DFT results

[GGA-PBEsol] Ga3PAs2 (space group #156): lattice constant a = 3.950 Å, lattice parameter c = 19.34 Å
[GGA-PBEsol] rutile-type iridium dioxide(001) slab, slab thickness = 7.9 Å: average distance from each atom to its closest neighbor = 1.924 Å, slab thickness between the outermost nuclei = 6.344 Å, shortest interatomic contact = 1.891 Å
[GGA-PBEsol] ordered W0.5Mo0.5Si2(110) slab (space group #67), slab thickness = 5.9 Å: average distance from each atom to its closest neighbor = 2.426 Å, slab thickness between the outermost nuclei = 5.364 Å, shortest interatomic contact = 2.335 Å
[GGA-PBE] Ta2O5 (tantala) (space group #59), (010)-oriented surface, slab thickness = 13.1 Å: calculated band gap = 1.05 eV [measured: bulk Ta2O5 (phase not stated): band gap = 3.9 eV]
[r²SCAN] hexagonal copper monosulfide(0001) slab, slab thickness = 13.7 Å: near-Fermi-level density of states (DOS, window half-width ≈ 0.2 eV) = 0.230 states/eV per atom
[HSE03] ordered Sc0.5Ga0.5N(11-20) slab (space group #156), slab thickness = 10.1 Å: calculated min. direct gap = 2.697 eV
[r²SCAN] W3Mo (space group Cmmm), (010) surface, 8.9 Å film: near-Fermi-level density of states (DOS, window half-width ≈ 0.2 eV) = 0.611 states/eV per atom
[LDA] ordered GaSb0.25As0.75 (space group #156), neutral Ga vacancy (site 4 of 4), 32 atoms per supercell, pure elements as reference (remark: doubtful: it includes the strain energy of another functional's geometry): E_f = 1.84 eV
[SevenNet-0 (machine-learned potential)] ZrHfGe2O8 (space group #82): GH = 79.64 GPa, Hill-averaged Young's modulus = 211.9 GPa, c11 = 365.5 GPa, c12 = 164.3 GPa, c13 = 134.2 GPa, c33 = 296.4 GPa
[LDA] CrBr3 (space group R-3): largest local spin magnetic moment μ_spin = 3.229 μ_B [measured: ordered moment = 2.74 μB (for Cr, extrapolated to 0 K, by neutron diffraction, on a powder)]
[PBE+D3] alpha-silicon nitride (remark: doubtful: it includes the strain energy of another functional's geometry): formation energy = -1.17 eV atom⁻¹ [measured: formation enthalpy = -828.9 kJ/mol (α)]
[MACE-MPA-0 (machine-learned potential)] ordered Ti0.5Zr0.5N (space group #166), neutral Ti-on-Zr antisite, 28 atoms per supercell, pure elements as reference: E_f = -0.01 eV
[PBE+D3(BJ)] WSSe (space group #156), 2D sheet, layer count 4 (remark: doubtful): work function = 4.45 eV
[GGA-PBEsol] Zn2GeO4 (zinc germanate) (space group #122): lattice constant a = 7.126 Å, lattice parameter c = 6.628 Å, calculated density = 5.276 g/cm3, average distance from each atom to its closest neighbor = 1.822 Å, shortest interatomic contact = 1.769 Å [measured: Zn2GeO4 (hexagonal, R-3): density = 4.82 g/cm³]
[PBE+D2] SiAs2O7 (space group #176) (remark: doubtful: it includes the strain energy of another functional's geometry): formation energy = -1.46 eV atom⁻¹
[HSE06@PBE] ordered In0.5Ga0.5S (space group #164), 2D sheet, layer count 2: CBM depth below vacuum = 4.04 eV
[PET-OMat-S (machine-learned potential)] rhombohedral Sb (space group R-3m): mean atomic volume = 32.0 A^3/atom [measured: volume = 29.99 Å³/atom (78 K, diffraction)]
[GGA-PBE] ordered Mg0.5Zn0.5O (space group #156), neutral Mg-on-Zn antisite, 36-atom host supercell: average outward displacement of the defect's nearest neighbors = -0.021 Å, maximum host-atom displacement = 0.039 Å
[GGA-PBEsol] monoclinic zirconium dioxide, neutral O vacancy (3-fold site), 24-atom host supercell: average outward displacement of the defect's nearest neighbors = 0.003 Å, maximum host-atom displacement = 0.082 Å
[PET-OMAD-S (machine-learned potential)] In2GaAlN4 (indium gallium aluminum nitride) (space group #8): mean atomic volume = 13.1 A^3/atom
[SevenNet-0 (machine-learned potential)] pseudobrookite magnesium dititanate(001) slab, slab thickness = 15.0 Å: surface energy per unit area = 1.03 J/m2
[GGA-PBE] BN (boron nitride), slab cut parallel to the (110) plane, approx. thickness 9 Å, In instead of the outermost B: average distance from each atom to its closest neighbor = 1.653 Å, distance between the outermost atomic planes = 9.398 Å, dNN between a substituted site and the rest of the film = 2.260 Å
[GGA-PBEsol] Nb4NiSn intermetallic (space group #124): calculated density = 8.797 g/cm3, average distance from each atom to its closest neighbor = 2.585 Å, lattice constant a = 6.280 Å, lattice parameter c = 5.256 Å, average distance from Sn to its 10 nearest neighbors = 2.825 Å
[revPBE] B2 FeCo (space group #221), substitutional Pd on the Co site, 25% Pd-doped (remark: doubtful): near-Fermi-level density of states (DOS, window half-width ≈ 0.4 eV) = 0.814 states/eV per atom, spin polarisation near the Fermi level = -64.33 %
[GGA-PBE] CdZn5O6 (cadmium zinc oxide) (space group #156), substitutional Cl on the O site (site 4 of 6), 1/18 substitution: lattice constant a = 3.366 Å, lattice parameter c = 16.65 Å, mean dopant–neighbour distance over the 4 closest atoms = 2.464 Å, atomic volume change ΔΩ/Ω0 = 3.893 %
[GGA-PBEsol] LaSc3 intermetallic (space group #221): calculated density = 4.331 g/cm3, average distance from each atom to its closest neighbor = 3.336 Å, lattice constant a = 4.717 Å, average distance from La to its 12 nearest neighbors = 3.336 Å, average distance from Sc to its 12 nearest neighbors = 3.336 Å
[GGA-PBE] ZrMo2O8, Nb substituting for Mo in a sheet, 25% Nb (remark: doubtful: the cells may differ in a second way, such as a distortion that only some of them made, so their differences needn't come from the stated change): largest local spin magnetic moment μ_spin = 0.592 μ_B
[GGA-PBEsol] delta-tungsten carbide, neutral interstitial N atom, 36-atom supercell at -1.5% (0001) epitaxial strain: maximum host-atom displacement = 0.603 Å
[rVV10] NiAs-type vanadium phosphide (remark: doubtful: it includes the strain energy of another functional's geometry): formation energy = -0.70 eV atom⁻¹ [measured: formation enthalpy = -255.2 kJ/mol (298 K, relative to red phosphorus)]
[r²SCAN] AlGa3As3Sb (space group #6), substitutional Cd on the Al site, 1/4 substitution (remark: doubtful): substitutional energy = 1.18 eV
[GGA-PBEsol] PdAuSn8 intermetallic (space group #5), substitutional Bi on the Sn site (site 2 of 2), 1/24 substitution: substitutional energy = 0.23 eV
[GGA-PBE] θ-aluminum oxide(100) slab, slab thickness = 5.8 Å: calculated min. direct gap = 4.228 eV [measured: bulk Al2O3 (α, R-3c): band gap = 8.8 eV (direct)]